Within DFT (PBE), ordered Bi2Zn0.5Cd0.5S4 (I-4) is found to have a crystallographic density Dx of 5.612 g/cm^3, a mean NN distance of 2.552 Å, a lattice parameter a of 9.505 Å, a c-axis lattice parameter of 8.320 Å, an average nearest-neighbor distance around Cd (CN = 4) of 2.581 Å and an average nearest-neighbor distance around Zn (CN = 4) of 2.402 Å.
ordered Sn0.5Ge0.5Sc2Te4 (C222) was studied in DFT (PBE), where its crystallographic density Dx equals 5.458 g/cm^3, its mean NN distance equals 2.907 Å, its lattice parameter a equals 8.445 Å, its b equals 11.87 Å, its c-axis lattice parameter equals 8.450 Å and its average nearest-neighbor distance around Ge (CN = 6) equals 2.947 Å.
Within DFT (PBEsol), MnP-type PdGe (Pnma) is found to have a crystallographic density Dx of 9.392 g/cm^3, a mean NN distance of 2.484 Å, a lattice parameter a of 5.717 Å, a b of 3.570 Å, a c-axis lattice parameter of 6.205 Å and an average nearest-neighbor distance around Ge (CN = 8) of 2.657 Å. Measurements on it find a = 5.782, b = 3.481, c = 6.259 Å (on the paper's own axes).
Within r2SCAN meta-GGA, MgZnCd2O4 (Cmc21) is found to have a crystallographic density Dx of 5.624 g/cm^3, a mean NN distance of 2.025 Å, a lattice parameter a of 6.779 Å, a b of 12.02 Å, a c-axis lattice parameter of 5.486 Å and an average nearest-neighbor distance around Zn (CN = 4) of 1.985 Å.
Within DFT (PBEsol), Mg4Cd4S4Te3Se (Imm2) is found to have a crystallographic density Dx of 4.289 g/cm^3, a mean NN distance of 2.554 Å, a lattice parameter a of 8.584 Å, a b of 8.590 Å, a c-axis lattice parameter of 11.94 Å and an average nearest-neighbor distance around Se (CN = 4) of 2.625 Å.
Zn4TeS3 (P-43m) was studied in DFT (PBE), where its crystallographic density Dx equals 4.507 g/cm^3, its mean NN distance equals 2.419 Å, its lattice parameter a equals 5.634 Å, its average nearest-neighbor distance around Te (CN = 4) equals 2.584 Å and its average nearest-neighbor distance around S (CN = 4) equals 2.395 Å.
Within DFT (PBE), Ga3Al2InN6 (Cm) is found to have a crystallographic density Dx of 5.313 g/cm^3, a mean NN distance of 1.944 Å, a lattice parameter a of 11.99 Å, a b of 3.238 Å, a c-axis lattice parameter of 7.698 Å and a conventional unit-cell parameter β of 105.0 degrees.
GaAl2B3N3P3 (P-62m) was studied in PBE+D3(BJ), where its crystallographic density Dx equals 2.809 g/cm^3, its mean NN distance equals 1.826 Å, its lattice parameter a equals 5.493 Å, its c-axis lattice parameter equals 6.584 Å, its average nearest-neighbor distance around Al (CN = 3) equals 1.812 Å and its average nearest-neighbor distance around Ga (CN = 3) equals 1.869 Å.
Sn2SiGe3N8 (Pm) was studied in DFT (PBEsol), where its crystallographic density Dx equals 5.348 g/cm^3, its mean NN distance equals 1.837 Å, its lattice parameter a equals 8.120 Å, its b equals 3.159 Å, its c-axis lattice parameter equals 8.127 Å and its conventional unit-cell parameter β equals 117.5 degrees.
Co4Mo3VSi4 (P-43m) was studied in DFT (PBE), where its crystallographic density Dx equals 6.797 g/cm^3, its mean NN distance equals 2.385 Å, its lattice parameter a equals 5.516 Å, its average nearest-neighbor distance around V (CN = 4) equals 2.380 Å and its average nearest-neighbor distance around Mo (CN = 4) equals 2.391 Å.
Within DFT (PBE), TaSi3C4 (P-43m) is found to have a crystallographic density Dx of 5.609 g/cm^3, a mean NN distance of 1.945 Å, a lattice parameter a of 4.526 Å, an average nearest-neighbor distance around Si (CN = 4) of 1.929 Å and an average nearest-neighbor distance around Ta (CN = 4) of 2.061 Å.
Within DFT (PBEsol), Ta2Ba3O8 (R-3m) is found to have a crystallographic density Dx of 6.649 g/cm^3, a mean NN distance of 2.035 Å, a lattice parameter a of 6.045 Å, a c-axis lattice parameter of 21.35 Å and an average nearest-neighbor distance around Ta (CN = 4) of 1.856 Å.
Within DFT (PBEsol), ordered Sn0.5Si0.5O2 (Pmmm) is found to have a crystallographic density Dx of 5.750 g/cm^3, a mean NN distance of 1.879 Å, a lattice parameter a of 2.955 Å, a b of 6.364 Å, a c-axis lattice parameter of 6.474 Å and an average nearest-neighbor distance around Sn (CN = 6) of 2.002 Å.
Within DFT (PBEsol), Ti2HfN3 (R32) is found to have a crystallographic density Dx of 8.474 g/cm^3, a mean NN distance of 2.129 Å, a lattice parameter a of 5.107 Å, a c-axis lattice parameter of 8.229 Å, an average nearest-neighbor distance around Ti (CN = 6) of 2.177 Å and an average nearest-neighbor distance around Hf (CN = 6) of 2.206 Å.
Within DFT-LDA, Al3In5N4P4 (Cm) is found to have a crystallographic density Dx of 4.925 g/cm^3, a mean NN distance of 2.093 Å, a lattice parameter a of 12.69 Å, a b of 7.301 Å, a c-axis lattice parameter of 7.410 Å and a conventional unit-cell parameter β of 124.9 degrees.
Within DFT-LDA, GeSc2S4 (I-4m2) is found to have a crystallographic density Dx of 3.571 g/cm^3, a mean NN distance of 2.514 Å, a lattice parameter a of 5.140 Å, a c-axis lattice parameter of 10.24 Å and an average nearest-neighbor distance around S (CN = 4) of 2.561 Å.